DFT results

We ran DFT (PBEsol) on CdKSb [P4/nmm] (uniaxial [110] strain of +0.75%) (remark: doubtful) and found that its lowest ω_opt(Γ) (< 0 if imaginary) is 35.27 1/cm.
When CdMgO4Zn2 [P3m1] is calculated with mBJ, the CBM effective mass is 0.43 m₀.
We ran DFT (PBE) on NbO8TaV2 [C2/m] (uniaxial [100] strain of +1.5%) and found that its average DOS within approximately ±0.4 eV of the Fermi level is 0.512 states/eV per atom, its spin polarisation near the Fermi level is 87.14 %, its maximum spin magnetic moment on a single atom is 1.678 μB, its E(ε) − E(0) is 0.967 meV/atom and its σ_uniaxial (tensile > 0) is 2.049 GPa.
When Sr4HfO6 [R-3c] is calculated with SevenNet-0 (machine-learned potential), the V/N is 16.2 Å^3/atom.
We ran DFT (PBE) on face-centered cubic gold and found that its elastic tensor component C44 is 27.73 GPa, its Poisson's ratio (Hill) is 0.434, its polycrystalline longitudinal elastic wave velocity v_l is 3.023 km/s, its v_t (polycrystal) is 1.034 km/s and its Debye characteristic temperature from elastic data is 133.2 K. Experimentally, it has a C44 of 41.5 GPa (fcc, single crystal, 298 K, adiabatic), a Poisson's ratio of 0.42 (fcc, as drawn), a longitudinal speed of sound of 3.24 km/s (293 K, hard-drawn), a transverse speed of sound of 1200 m/s, or 1.2 km/s (293 K, hard drawn) and a Debye temperature of 170 K (fcc).
We ran DFT (PBEsol) on TaNbS2F4 [P4/mmm] and found that its a is 4.051 Å, its c is 9.344 Å, its crystallographic density D_x is 4.483 g/cm³, its average distance from each atom to its closest neighbor is 2.099 Å, its minimum first-shell distance around Nb is 2.026 Å and its d_max from Nb to its first coordination shell is 2.026 Å.
When ordered W0.5Mo0.5Te2 [P-6m2] (-2.25% (0001) biaxial strain) is calculated with rev-vdW-DF2 (remark: doubtful), the calculated minimum vertical band gap is 1.083 eV.
When dibismuth triselenide [Pnma] (+2% (100) biaxial strain, out-of-plane dimension fixed) is calculated with GFN1-xTB (tight binding), the E(ε) − E(0) is 9.278 meV/atom and the mean in-plane stress σ_∥ (positive = tensile) is 2.795 GPa.
When WMoS2Se2 [Cm] is calculated with PBE+D3(BJ), the V/N is 18.6 Å^3/atom.
We ran DFT (PBE) on a free-standing 2D crystal of cobaltous chloride (+1.2% equibiaxial in-plane strain) and found that its net spin moment is 1.00 μ_B/atom.
When Ga2NAs [Cm] is calculated with r2SCAN+rVV10 (remark: doubtful: it includes the strain energy of another functional's geometry), the E_form is -0.27 eV per atom.
When Co2Fe6Ni3Pt [Pm] (+2.4% (001) biaxial strain) is calculated with SevenNet-0 (machine-learned potential), the V/N is 11.9 Å^3/atom.
When BrMgNZn [R3m] (under 1.5 GPa) is calculated with r2SCAN+rVV10, the m_h* (harmonic average over directions) is 0.678 m₀.
We ran r2SCAN meta-GGA on As2In3N [I-4m2] and found that its shear modulus (VRH average) is 31.30 GPa, its isotropic Young's modulus in the Voigt–Reuss–Hill (VRH) scheme is 82.36 GPa, its elastic tensor component C11 is 129.2 GPa, its elastic tensor component C12 is 40.37 GPa, its elastic tensor component C13 is 60.12 GPa and its elastic tensor component C33 is 93.10 GPa.
When Hf2Fe4SnC [P4/mmm] is calculated with DFT (PBEsol), the crystallographic density D_x is 11.63 g/cm³, the average distance from each atom to its closest neighbor is 2.515 Å, the a is 4.143 Å, the c is 5.917 Å and the Hf-site bond distance averaged over the first neighbor shell is 2.654 Å.
When Mo2S5Se3Ta2 [Pm] is calculated with PBE+D3(BJ) (remark: doubtful), the average DOS within approximately ±0.4 eV of the Fermi level is 0.462 states/eV per atom.
We ran DFT (PBE) on caesium platinide [P6_3/mmc] and found that its V/N is 40.7 Å^3/atom.
When CeGe2SbTi2 [P4mm] is calculated with r2SCAN meta-GGA, the average DOS within approximately ±0.2 eV of the Fermi level is 1.082 states/eV per atom, the spin polarisation near the Fermi level is 59.15 % and the maximum spin magnetic moment on a single atom is 1.035 μB.
We ran DFT (PBE) on FeNiO2 [P3m1] (-2.4% (0001) biaxial strain) and found that its a is 2.937 Å, its c is 15.26 Å, its crystallographic density D_x is 6.405 g/cm³, its average distance from each atom to its closest neighbor is 2.108 Å, its minimum first-shell distance around Fe is 2.104 Å and its d_max from Fe to its first coordination shell is 2.148 Å.
When aluminum orthotantalate [P2/c] is calculated with DFT (PBEsol), the lowest ω_opt(Γ) (< 0 if imaginary) is 121.4 1/cm, the average high-frequency dielectric constant is 4.645 and the zero-frequency electronic refractive index (directional average) is 2.155.
We ran PET-MAD-S 1.6 (machine-learned potential) on ordered PbTe0.25Se0.75 [Pm-3m] and found that its V/N is 31.1 Å^3/atom.
We ran DFT (PBEsol) on Ag2TaNbO6 [R3] (+3.6% biaxial strain in the (0001) plane, other dimensions held) and found that its E(ε) − E(0) is 30.71 meV/atom and its mean in-plane stress σ_∥ (positive = tensile) is 10.47 GPa.
We ran DFT (PBEsol) on zinc blende aluminium arsenide and found that its V/N is 22.9 Å^3/atom. Experimentally, AlAs (F-43m) has a volume of 22.67 Å³/atom (diffraction).
We ran DFT (PBEsol) on copper thiogallate [P3m1] and found that its crystallographic density D_x is 4.439 g/cm³, its average distance from each atom to its closest neighbor is 2.231 Å, its a is 3.729 Å, its c is 6.133 Å and its average S-site bond length (4 nearest neighbors) is 2.295 Å. In experiments on CuGaS2 (gallite, I-42d), the density is 4.36 g/cm³.